1. C32H26O2 (P-1, triclinic): r2SCAN r2SCAN gap without the coupling 1.69 eV
2. Ga2SiS (I-42d, tetragonal): r2SCAN r2SCAN gap without the coupling 1.70 eV
3. Ga3AlN4 (Cm): r2SCAN r2SCAN gap without the coupling 2.90 eV; vs experimental value: Ga3AlN4 (alloy, P63mc): band gap = 3.95 eV (film, 106 nm, 300 K, spectroscopic ellipsometry)
4. MgHgS2 (R-3m, rhombohedral): r2SCAN r2SCAN gap without the coupling 1.93 eV
5. MgAl6O10 (Cm, monoclinic): r2SCAN r2SCAN gap without the coupling 2.80 eV
6. Sr2Sb2O5 (Pnma, orthorhombic): r2SCAN r2SCAN gap without the coupling 2.57 eV
7. chalcopyrite BeSiP2: r2SCAN r2SCAN gap without the coupling 1.46 eV
8. NaBeH3 (P21/c): r2SCAN r2SCAN gap without the coupling 5.22 eV